We ran r2SCAN on TaHf2NbGe4 (space group Pmmm) (+2.4% biaxial strain in the (001) plane) and found that its average volume per atom is 18.1 Å³/atom.

When C2N4NbTa4V (space group P3m1, no. 156) is calculated with PBE, the average volume per atom is 10.8 Å³/atom.

We ran PBEsol on FeIr (space group R-3m, no. 166) (-3% (0001) biaxial strain) (remark: doubtful: the average over energy may be far from the value at the Fermi level itself, and can even change the other way) and found that its average DOS within approximately ±0.4 eV of the Fermi level is 0.895 states/eV per atom.

When AlGa2O6Sc (space group R3, no. 146) is calculated with LDA, the ΔEf is -2.86 eV atom⁻¹.

When YCuAl (space group P-62m) is calculated with PBEsol, the average volume per atom is 18.5 Å³/atom.

When a nanosheet of AsNbSe4 is calculated with PBEsol (remark: doubtful), the work function φ is 5.29 eV.

We ran PBEsol on K2TeCl6 (space group Fm-3m) (at 1 GPa) and found that its average volume per atom is 27.0 Å³/atom. Measurements on K2TeCl6 (Fm-3m) at ambient pressure find a volume of 28.96 Å³/atom (diffraction).

We ran PBEsol on Al5Ni4Pt (space group P4/mmm, no. 123) and found that its average DOS within approximately ±0.2 eV of the Fermi level is 0.413 states/eV per atom.

We ran SevenNet-l3i5 (machine-learned potential) on AlAsBSb (space group R3m, no. 160) and found that its frequency of the lowest Γ-point optical mode (negative values denote imaginary frequencies) is 86.99 cm^-1.

We ran PBEsol on Ga5AlAs5Sb (space group P3m1) (remark: doubtful) and found that its Hill shear modulus is 28.14 GPa, its polycrystalline Young's modulus (Hill) is 73.80 GPa, its elastic constant C11 is 100.0 GPa, its elastic constant C12 is 60.45 GPa, its elastic constant C13 is 31.69 GPa and its elastic constant C33 is 139.8 GPa.

When rutile ruthenia is calculated with PET-OMat-S (machine-learned potential), the average volume per atom is 10.6 Å³/atom. Measurements on RuO2 (P42/mnm) find a volume of 10.45 Å³/atom (diffraction).

When rock-salt zirconium(IV) carbide (space group Fm-3m, no. 225) is calculated with LDA (remark: without LO-TO splitting), the highest-frequency Γ mode without LO–TO splitting is 452 cm^-1. In experiments on it, the zone-centre TO phonon is 13 THz (zone-centre optical mode, TO and LO not distinguished).

We ran PET-OMat-S (machine-learned potential) on CuPt-ordered GaInSb2 (uniaxially strained by +2% along [11-20], zero transverse strain) and found that its strain-induced change in total energy is 2.874 meV/atom and its σ (uniaxial, tension positive) is 1.331 GPa.

When MnPt2Pd9 (space group P-3m1) is calculated with PBE, the computed bandgap is 0.00 eV.

When O3-NaO2Rh (-1.5% (0001) biaxial strain) is calculated with PBEsol (remark: doubtful), the reciprocal of the direction-averaged inverse hole effective mass is 3.986 mₑ.

We ran PBEsol on TaW2MoN4 (space group P-3m1) and found that its average DOS within approximately ±0.2 eV of the Fermi level is 0.418 states/eV per atom.